DFT results

At the revTPSS level, CdI2-type hafnium ditelluride shows a DOS within ~0.4 eV of EF of 0.252 states/eV per atom. At the MACE-MPA-0 (machine-learned potential) level, ZrPtGe2 (space group Pmma) shows a ΔHf of -0.61 eV/atom. At the PBEsol level, Mn replacing Ni (Mn(Ni)) in CrB-type NiZr (25% Mn) shows a unit-cell edge length a of 3.281 Å, a b lattice parameter of 9.619 Å, a lattice parameter c of 4.075 Å, an average distance from the dopant site to its 9 nearest neighbors of 2.662 Å and a volumetric strain based on volume per atom of -0.523 %. At the MACE-MPA-0 (machine-learned potential) level, a (11-20) slab of CuScS2 (space group P3m1) (3.7 Å film) shows a surface energy per unit area of 0.41 J m-2. According to PBEsol, In substituting for Si (site 3 of 5) in 15R-SiC (space group R3m) (1 in 20) (remark: doubtful: the moment doesn't fit the electron count, so bands are partly filled on this k-mesh) has a net μ_spin per cell of 0.598 μ_B and a maximum local spin moment of 0.059 μ_B. According to r2SCAN, HfWS4 (space group Imma) has a cell volume per atom of 20.3 A^3/atom. According to RPBE, the (010) surface of WMo (space group Cmmm) (6.7 Å film) has a work function Φ of 4.61 eV. At the PET-OMat-S (machine-learned potential) level, WNbSi4 (space group Cmmm) (remark: without LO-TO splitting) shows a highest-frequency Γ mode without LO–TO splitting of 384 1/cm. At the r²SCAN+rVV10+SOC level, Mo3VTe5S3 (space group Pm) shows a DOS within ~0.4 eV of EF of 0.399 states/eV per atom. According to RPBE, a (11-20) slab of germanium monosulfide (space group R3m) (3.8 Å film) has a conduction band minimum below the vacuum level of 3.74 eV. When GeS (Pnma) is measured, the electron affinity is 4.11 eV (photoemission ionisation energy minus band gap). According to r2SCAN, Ti8C5 (space group R-3m) has a DOS within ~0.4 eV of EF of 0.472 states/eV per atom. According to PET-MAD-S 1.6 (machine-learned potential), AlRe2B2 (space group Cmmm) has a bulk modulus K of 318 GPa. At the PBE level, HfSnSO3 (space group Cm) shows a cell volume per atom of 14.9 A^3/atom. According to PBEsol, a (010) slab of MoPt2-type Pt2V (9.4 Å film) has a DOS within ~0.2 eV of EF of 1.172 states/eV per atom. According to r²SCAN+rVV10, a neutral Zn vacancy in ZnSiO3 (space group C2/m) (30-atom cell) has a net μ_spin per cell of 2 μ_B and a maximum local spin moment of 0.300 μ_B. According to PBE, Al2GaInP3N (space group Pm) has a formation energy referenced to the Pm phases of InGaAl2N4 and InGaAl2P4 of 113.7 meV per atom.